Simulation summary

Crystal	Space group	Case	Method	Remark	Result	measured
HgZnSSe	R3m	(11-20) surface, 8.3 Å film	GGA-PBE	-	surface energy 0.22 J/m²	-
La-Sn compound La₃Sn₇	Cmmm	-	PET-OMat-S (machine-learned potential)	-	volume 28.8 Å³ per atom	volume = 28.15 Å³/atom (293 K, diffraction)
Ga₃AlSbPAs₂	Pm	-	PET-OMat-S (machine-learned potential)	-	shear modulus (Hill average) 37.92 GPa; Young's modulus (Hill average) 93.89 GPa; highest zone-centre vibration of the computed cell 384.4 cm⁻¹; energy of mixing from Ga3AlP2As2 and Ga3AlSb2As2 in the Pm structure 12.97 meV/atom	-
wurtzite InN	P63mc	(11-20) surface, 7.1 Å film	GGA-PBE	-	ionization energy 5.43 eV	-
(001) Ta₃Ge₅Si surface	C2	20.1 Å film	r²SCAN	-	work function 4.40 eV	-
(112̄0) rhombohedral GeSe surface	-	21.5 Å film	GGA-PBEsol	-	surface energy 0.39 J/m²	-
Mn-Fe-Ni compound MnFeNi₂	I4̄m2	(100) slab, 7.1 Å film	GGA-PBEsol	-	work function 3.98 eV	-
LiCrSSe	R3m	(11-20) surface, 3.6 Å film	r²SCAN	-	calculated band gap 0.00 eV	-
TiNbRu2	P4/mmm	-	GGA-PBEsol	-	density of states within about 0.2 eV of the Fermi level 0.798 states/eV per atom; mean Fermi velocity 3.388 10⁵ m/s	-
Sb2Se2Te	R3m	Bi substituting for Te, under +2% of biaxial strain in the (0001) plane, 25% Bi	r2SCAN+D3(BJ)	-	calculated gap between filled and empty levels 0.000 eV	-
SiGe7	P-43m	-	GFN1-xTB (tight binding)	-	highest zone-centre vibration of the computed cell 305.8 cm⁻¹; energy of mixing from Ge and Si in the Fd-3m structure -19.14 meV/atom	-
TaVO5	P21/m	sheet, 2 layers	GGA-PBEsol	-	calculated band gap 1.80 eV	-
Zr-Ti-Nb compound Zr₂TiNb₃	P6̄m2	-	GGA-PBEsol	-	density of states within about 0.4 eV of the Fermi level 1.297 states/eV per atom	-
hafnium titanium selenide (Hf₂TiSe₆)	C2/m	-	PBE+D3(BJ)	doubtful	density of states within about 0.2 eV of the Fermi level 0.155 states/eV per atom	-
indium gallium sulfide (InGaS₂)	P3̄m1	two-dimensional crystal, 1 layer	r2SCAN+D3(BJ)	-	calculated smallest direct gap 2.543 eV	-
Pd-Fe compound Pd₃Fe	Pmmn	-	GGA-PBE	-	volume 14.7 Å³ per atom	-
cadmium zinc oxide (CdZn₃O₄)	P3m1	neutral Zn-on-Cd antisite defect (Zn_Cd), 32-atom cell, from the pure elements	GGA-PBE	-	formation energy -1.08 eV	-
WTi₃Se₅Te₂S	P3m1	-	rVV10	-	volume 23.2 Å³ per atom	-
Ga₄PAs₂Sb	Pmm2	neutral As vacancy (V_As) (site 2 of 2), 32-atom cell, from the pure elements	GGA-PBEsol	-	formation energy 2.95 eV	-
titanium molybdenum silicide (Ti₃MoSi₄)	Pm	Sn substituting for Si (Sn_Si) (site 4 of 4), 12.5% Sn	GGA-PBEsol	-	density of states within about 0.4 eV of the Fermi level 0.604 states/eV per atom	-
(110) NaCl-type SnSb surface	-	4.3 Å film	GGA-PBEsol	-	density of states within about 0.2 eV of the Fermi level 0.789 states/eV per atom	-
Ta-Ni compound TaNi₃	Pmmn	(001) slab, 9.1 Å film	GGA-PBEsol	-	work function 4.61 eV	-
BiSb3I12	R3	-	PBE+D3(BJ)	-	volume 40.8 Å³ per atom	-
bismuth antimonide (BiSb)	R3m	(112̄0) slab, 9.0 Å film	HSE06@PBE	-	electron affinity 4.20 eV	-
scandium gallium oxide (ScGa₃O₆)	R3̄	-	GGA-PBEsol	-	formation energy -2.26 eV per atom	-
SnGe₂SeTe₂	Cm	Au substituting for Ge (Au_Ge) (site 1 of 2), 1 in 8	PET-MAD-S 1.6 (machine-learned potential)	-	substitution energy 0.12 eV	-
CdI2-type MgI2	P-3m1	sheet, 2 layers	r2SCAN+D3(BJ)	-	electron effective mass 0.40 electron masses	-
Sn₂Pb₃Ge₃Te₂Se₆	Cm	-	PET-MAD-S 1.6 (machine-learned potential)	doubtful: it includes the strain energy of another functional's geometry	formation energy -0.34 eV per atom	-
cadmium mercury sulfide (CdHgS₂)	P3m1	-	MACE-MPA-0 (machine-learned potential)	-	volume 26.7 Å³ per atom	-
indium gallium oxide (InGaO₃)	R3c	Ge substituting for In (Ge_In), 1 in 8	DFT-LDA	-	lattice constant a 5.207 Å; lattice constant c 13.69 Å; mean distance from the doped site to its 6 nearest neighbours 1.960 Å; change in volume per atom -0.264 %	-
tungsten molybdenum silicide (W₂MoSi₆)	C222	(001) slab, 13.2 Å film	r2SCAN+D3(BJ)	-	surface energy 2.58 J/m²	-
barium strontium titanium oxide (BaSrTi₂O₆)	Fm3̄m	-	PBEsol+U	-	volume 12.4 Å³ per atom	-